DFT results

Within r²SCAN+D4, Ca₂Al₂Te₅ in P-3m1 ((0001)-plane biaxial strain: +0.8%) is found to have a theoretical minimum direct energy gap of 0.745 eV.
KCdBiBr₆ in P312 was studied in WC, where its effective mass of electrons equals 0.78 m_e.
Within MACE-MPA-0 (machine-learned potential), CsB₃S₅ in P1 (uniaxial strain ∥ [100]: +3%) is found to have a V/N of 24.6 Å3/atom.
ordered In₀.₈Al₀.₂P in I-4m2 was studied in PET-OMat-S (machine-learned potential) (remark: without LO-TO splitting), where its highest Γ-point phonon frequency equals 401 1/cm.
Within PET-OMAD-S (machine-learned potential), LiCd₂GaTe₄ in I-42m is found to have a formation enthalpy of -0.48 eV atom⁻¹.
CaPdPO₆ in P312 was studied in DFT (PBEsol) (remark: without LO-TO splitting), where its highest Γ-point phonon frequency equals 731 1/cm.
Within DFT (PBEsol), C₁₄H₁₈Br₂At₂N₂ in P-1 (uniaxial strain ∥ [100]: +0.75%) (remark: doubtful: the cell isn't fully relaxed) is found to have a V/N of 13.3 Å3/atom.
Mn₂FeCo in Imm2 was studied in HSE06 hybrid DFT (remark: doubtful: it includes the strain energy of another functional's geometry), where its formation enthalpy equals 0.51 eV atom⁻¹.
Within PET-OMAD-S (machine-learned potential), Hf₃SiC in Cmcm ((001)-plane biaxial strain: -2.4%) is found to have a V/N of 15.6 Å3/atom.
MnPt2Ni5 in Cmmm was studied in DFT-LDA, where its density of states within about 0.2 eV of the Fermi energy equals 1.536 states/eV per atom, its spin polarization P close to the Fermi level equals -28.75 % and its largest single-site spin moment (m_max) equals 2.999 μ_B.
monoclinic NiWO₄ ((010)-plane biaxial strain: -2%) was studied in DFT (PBEsol), where its theoretical band gap E_g equals 0.25 eV. In experiments on unstrained NiWO4 (monoclinic wolframite, P2/c), the band gap is 3.0 eV (powder, 300 K, optical absorption).
Within r2SCAN meta-GGA, AlRuNi₂C in P4/mmm is found to have a density of 7.633 g cm⁻³, a ⟨d_NN⟩ of 2.057 angstrom, an a-axis lattice constant of 3.764 angstrom, a unit-cell edge length c of 3.954 angstrom and an average distance from the Ru site to its 2 nearest neighbors of 1.977 angstrom.
Within r2SCAN meta-GGA, Pb5S2Se2Te in C2/m is found to have an a-axis lattice constant of 14.45 angstrom, a lattice parameter b of 4.366 angstrom, a unit-cell edge length c of 10.67 angstrom, a density of 7.850 g cm⁻³, a ⟨d_NN⟩ of 3.017 angstrom and a β angle of the conventional unit cell of 119.5 deg.
Within HSE06+D3, C5H14ClN3 in P21/c (at 8 GPa) is found to have a maximum distance from Cl to its first-shell neighbors of 2.191 angstrom and a (V − V_0)/V_0 of -24.05 %.
ZrRh₆Au₂ in Immm was studied in r2SCAN meta-GGA, where its density of states within about 0.2 eV of the Fermi energy equals 1.124 states/eV per atom.
Na3Ba3As2Bi in P-62m was studied in DFT (PBEsol), where its effective mass of electrons equals 0.12 m_e.